DFT results

formula & symmetry & case & functional & remark & result & experiment \\
\hline
Pt2Al3 & P-3m1 & neutral Pt vacancy, 45-atom cell & SCAN & - & electronic density of states near the Fermi level (within about 0.4 eV) 0.200 states/eV per atom & - \\
Zn3GeTe2F6 & C2, #5 & neutral O interstitial (O_i), simulation box of 36 atoms & hybrid DFT (HSE06) & - & computed maximum bandgap in the neighbourhood of the Fermi energy 2.760 eV; computed ε(lowest unoccupied) − ε(highest occupied) 2.760 eV & - \\
Bi2Se2Te & Immm, #71 & (010) face, 8.7 Å thick layer & optB88-vdW & - & computed minimum direct energy gap 0.282 eV & bulk Bi2Se2Te (alloy, R-3m): band gap = 0.25 eV (ARPES at 10-80 K) \\
BiAg4Ba2As3 & P-4m2, #115 & neutral Bi antisite on the As site (BiAs) (5-fold site), simulation box of 30 atoms & DFT (r2SCAN) & - & mean outward NN displacement Δr around the defect 0.202 Å; greatest distance moved by any host atom 0.243 Å & - \\
ordered CdS0.6Se0.4 & Immm, #71 & neutral Se vacancy (VSe), relative to the pure elements, supercell of 30 atoms & r2SCAN+D4+SOC & doubtful: it includes the strain energy of another functional's geometry & energy of formation 2.72 eV & - \\
Hf5CN4 & I4/mmm, #139 & neutral Hf vacancy (VHf) (next to 4 C and 2 N), relative to the pure elements, supercell of 50 atoms & DFT (r2SCAN) & - & energy of formation 4.77 eV & - \\
ordered Sn1.5Ge0.5O3 & R3, #146 & - & r2SCANh & - & optical transition energy (median) 7.740 eV & - \\
ZnPt3La4 & Pmm2, #25 & neutral La vacancy (VLa) (next to 3 Pt and 4 Zn), relative to the pure elements, supercell of 32 atoms & r2SCAN+SOC & doubtful: it includes the strain energy of another functional's geometry & energy of formation 2.65 eV & - \\
RuMoTi2 & P4/mmm, #123 & neutral C interstitial (C_i), simulation box of 32 atoms & DFT (r2SCAN) & - & greatest distance moved by any host atom 0.373 Å & - \\
InGaSeTe & P63mc & sheet, 1 layer & HISS+SOC & doubtful & IP 6.38 eV & - \\
ZnSc3O & Pm-3m, #221 & neutral O vacancy (VO), simulation box of 40 atoms & r2SCAN+rVV10 & - & electronic density of states near the Fermi level (within about 0.4 eV) 0.513 states/eV per atom & - \\
PdHgRh2O6 & Cmmm & P substituting for O (2-fold site), 1 in 18 & DFT (r2SCAN) & - & electronic density of states near the Fermi level (within about 0.4 eV) 0.619 states/eV per atom & - \\
tetradymite-type Sb2SeTe2 & - & Ag substituting for Sb (AgSb), site fraction 1/14 & HSE06+D3(BJ) & doubtful: it includes the strain energy of another functional's geometry & ΔE_sub 0.64 eV & - \\
Ta2RuFe3 & P63/mmc & neutral Ta-on-Ru antisite, 36-atom cell, from the pure elements & DFT-PBEsol & - & energy of formation 0.67 eV & - \\
GaZnScCa & F-43m, #216 & - & DFT (r2SCAN) & - & formation enthalpy -0.41 eV atom⁻¹ & - \\
PtSn4S9Se & Cm, #8 & - & HSE06+D3(BJ) & - & computed minimum direct energy gap 2.140 eV & - \\